Simulation summary

hybrid DFT (HSE06) gives monoclinic SbI (C2/m, #12) a calculated smallest valence-to-conduction band separation at the same k-point of 1.48 eV and a calculated band gap in the presence of spin-orbit coupling of 1.26 eV.
hybrid DFT (HSE06) gives tetragonal Ag3SbO4 (P4122, #91) a calculated smallest valence-to-conduction band separation at the same k-point of 1.45 eV.
DFT (r2SCAN) gives the (101) surface of SrRhZn3 (P4/nmm) a surface energy σ of 0.99 J m⁻².
DFT (r2SCAN) predicts that quadruple perovskite CaCu3Ti4O12 (100) has an ionisation energy of 5.15 eV.
DFT (r2SCAN) predicts that cubic TiMnFe4 (110) (F-43m, #216) has a surface energy σ of 2.30 J m⁻².
DFT (r2SCAN) gives rhombohedral Bi3ScO6 (11-20) (R-3, #148) an ionisation energy of 4.72 eV.
hybrid DFT (HSE06) predicts that triclinic Na2ZrGe2O7 (P-1, #2) has a calculated E_gap of 5.68 eV.
DFT (r2SCAN) predicts that rhombohedral BeGaPSe (11-20) (R3m, #160) has an ionisation energy of 5.82 eV.
vdW-DF3-opt2 gives orthorhombic PdSeS (P212121, #19) a D_calc of 5.95 g/cc, an energy relative to competing phases of 35 meV per atom and a DOS at EF of 0.11 per eV per atom.
DFT (r2SCAN) predicts that Pr3Ge2Si2 (Immm) (remark: 4f levels left out) has a calculated E_gap of 0.00 eV.
hybrid DFT (HSE06) predicts that CaV3O7 (Pnma) has a HSE06-calculated average altermagnetic (AM) splitting of opposite-spin bands of 0.001 eV.
DFT (r2SCAN) gives tetragonal Mg3Ag7Hg2 (P4/mmm, #123) an incompressibility of 78 GPa.
r²SCAN+D4 gives orthorhombic Si2Te (Cmcm, #63) an incompressibility of 35 GPa.
r²SCAN+rVV10 predicts that Bi2GeO5 (Cmc21) has an average volume per atom of 14.3 Å3/atom. As measured, it has a volume of 14.46 Å³/atom (diffraction).
r²SCAN+U gives stoiberite (Cu5V2O10) an average volume per atom of 11.7 Å3/atom. Experimentally, Cu5V2O10 (P21/c) has a volume of 11.50 Å³/atom (diffraction).
DFT (r2SCAN) predicts that tetragonal Nb3Mn3C (100) (I41md, #109) has a surface energy σ of 2.55 J m⁻².
r²SCAN+rVV10 predicts that Li4BaSb2 (R-3m) has a modulus of rigidity (G) of 26 GPa and a Young's modulus of 60 GPa.
DFT (r2SCAN) gives cubic Ti2MnCu (331) (Fm-3m, #225) (non-spin-polarized) a surface energy σ of 2.37 J m⁻².
hybrid DFT (HSE06) gives orthorhombic LiAg2Cl3 (Cmc21, #36) a calculated E_gap of 3.70 eV.
DFT (r2SCAN) gives LiAg2F4 (Fddd) a formation energy of -1.78 eV atom⁻¹.
r²SCAN+rVV10 predicts that CaCuSb (P63/mmc) has a calculated E_gap of 0.00 eV.
DFT (r2SCAN) gives monoclinic Mg2SnGeN4 (010) (Pc, #7) a surface energy σ of 1.77 J m⁻².
DFT (r2SCAN) predicts that cubic MgTi4O8 (F-43m, #216) (remark: the magnetic order is undecided) has a magnetization M of 0.00 μ_B/atom.
DFT (r2SCAN) gives orthorhombic Zr5Ge4 (Pnma, #62) a D_calc of 7.11 g/cc, an energy relative to competing phases of -35 meV per atom, a cohesive energy Ec of 5.81 eV atom⁻¹ and a DOS at EF of 0.40 per eV per atom.